Simulation summary

- rhombohedral Sn<sub>15</sub>RuTe<sub>16</sub> (R3m): r2SCAN+rVV10 mass density 6.59 g/cm^3, formation energy with respect to competing phases 68 meV/atom, E<sub>coh</sub> 3.31 eV atom⁻¹, N(E<sub>F</sub>) 0.02 per eV per atom
- triclinic Ca<sub>3</sub>AlTi<sub>2</sub>Si<sub>3</sub>O<sub>14</sub>F (P-1): r²SCAN formation energy from the elements -3.36 eV atom⁻¹
- monoclinic Ca<sub>3</sub>Al<sub>8</sub>RhO<sub>16</sub> (Cm): PBE0 (remark: the magnetic order is undecided) total magnetic moment per atom 0.11 μ_B/atom
- tetragonal FeCo<sub>2</sub> (P4/mmm), (110) surface plane: r²SCAN N<sub>2</sub> adsorption energy ΔE<sub>ads</sub> in the molecular state from r2SCAN -0.36 eV
- Ti3Te2 (I4/mmm): r²SCAN volume 22.9 Å³ per atom
- Mg4PtAl3Cr4S16 (P2/m): HSE volume 18.8 Å³ per atom
- orthorhombic CsHgScTe<sub>3</sub> (Cmcm): r2SCAN+rVV10 mass density 6.06 g/cm^3, formation energy with respect to competing phases 4 meV/atom, E<sub>coh</sub> 3.26 eV atom⁻¹
- La4CuO7 (C2/m): r2SCAN+rVV10 volume 15.0 Å³ per atom
- Al2SbAs (I-42d): HSE06+D3 calculated E<sub>gap</sub> 1.77 eV
- cubic NaLi<sub>2</sub>Sb (Fm-3m): r2SCAN+rVV10 modulus of rigidity 27 GPa, elastic modulus 63 GPa
- IrCuZn (C2/m): r²SCAN total magnetic moment per atom 0.00 μ_B/atom
- PbNiIO6 (P312): HSE formation energy from the elements -0.68 eV atom⁻¹
- monoclinic Cu<sub>2</sub>MnTe<sub>3</sub> (P2<sub>1</sub>/m): r²SCAN mass density 6.35 g/cm^3, formation energy with respect to competing phases 18 meV/atom, E<sub>coh</sub> 3.22 eV atom⁻¹, N(E<sub>F</sub>) 0.39 per eV per atom
- tetragonal V<sub>54</sub>O (P-4m2), spin-restricted: r²SCAN formation energy from the elements -0.06 eV atom⁻¹
- triclinic TaVReS<sub>6</sub> (P1): r2SCAN+rVV10 K<sub>0</sub> 57 GPa
- monoclinic Zr<sub>2</sub>Ti<sub>3</sub>Ge<sub>4</sub> (P2<sub>1</sub>/c), (11-1) surface plane: r²SCAN specific surface energy 1.94 J m⁻²
- rhombohedral Zn<sub>2</sub>InSbO<sub>6</sub> (R3): r²SCAN formation energy from the elements -1.65 eV atom⁻¹
- orthorhombic Mg<sub>2</sub>GeO<sub>4</sub> (Pnma), Ag-on-Mg substitution (AgMg): the study of a defect (r2SCAN, against HSE06's band edges) defect formation energy (DFE) with E<sub>F</sub> at the center of the band gap, under defect-favoring growth conditions 1.91 eV
- Ag2InTe3 (Cc): r2SCAN+rVV10 (remark: with most of the surface rearranged) elongation of the equilibrium crystal shape 1.05, flatness of the equilibrium crystal shape 1.02, Wulff-shape surface energy Σγ_hkl A<sub>hkl</sub>/ΣA_hkl 0.398 J m⁻², formation energy of a 5 nm nanoparticle -0.081 eV atom⁻¹, Wulff shape sphericity Ψ 0.96
- tetragonal BaGaAlTe<sub>4</sub> (P4/nbm): r2SCAN+rVV10 mass density 5.03 g/cm^3, formation energy with respect to competing phases 3 meV/atom, E<sub>coh</sub> 3.69 eV atom⁻¹
- trigonal IrTe<sub>2</sub> (P-3m1): r2SCAN+rVV10 volume 24.4 Å³ per atom; vs expt.: IrTe2 (C2): volume = 23.77 Å³/atom (100 K, diffraction)
- cubic perovskite BaVO<sub>3</sub>: r²SCAN total magnetic moment per atom 0.20 μ_B/atom
- monoclinic Ca<sub>3</sub>Si<sub>2</sub>P<sub>4</sub> (P2<sub>1</sub>/c), Na-on-Ca substitution (NaCa): the study of a defect (r2SCAN, against HSE06's band edges) defect formation energy (DFE) with E<sub>F</sub> at the center of the band gap, under defect-favoring growth conditions 0.22 eV
- rhombohedral Ba<sub>2</sub>SrWO<sub>6</sub> (R-3), (11-20) surface plane: r²SCAN specific surface energy 0.97 J m⁻²
- orthorhombic SrCoO<sub>2</sub> (Cmcm), (110) surface plane: r²SCAN VBM depth below vacuum 1.96 eV
- monoclinic MgZn<sub>2</sub>S<sub>3</sub> (Cc): HSE calculated E<sub>gap</sub> 3.77 eV
- monoclinic Ge<sub>2</sub>Te<sub>3</sub> (C2/m): r2SCAN+D4 modulus of rigidity 5 GPa, elastic modulus 13 GPa
- tetragonal Nb<sub>3</sub>Sb<sub>3</sub>Te<sub>4</sub> (I-42m): r2SCAN+rVV10 mass density 8.04 g/cm^3, formation energy with respect to competing phases 67 meV/atom, E<sub>coh</sub> 4.26 eV atom⁻¹, N(E<sub>F</sub>) 0.51 per eV per atom
- rhombohedral Li<sub>4</sub>Ta<sub>3</sub>NbO<sub>12</sub> (R3), (10-10) surface plane: band alignment in G0W0 (on r2SCAN's bands) (remark: from the mean of two faces 0.4 eV apart) G₀W₀ ionization energy (IE) of the lowest-energy facet 9.21 eV, EA (G0W0) 3.55 eV
- cubic V<sub>6</sub>GeSi (Pm-3), (210) surface plane: r²SCAN specific surface energy 2.42 J m⁻²
- stannite-type Cu<sub>2</sub>ZnSiTe<sub>4</sub>: a search for surface states (r2SCAN) (remark: may differ on a face or cut of like energy; a narrow gap among heavy atoms, without spin-orbit coupling) calculated surface E<sub>g</sub> with a semi-local functional 0.57 eV
- Li3Fe2CrO6 (C2/m): HSE calculated min. direct gap 2.69 eV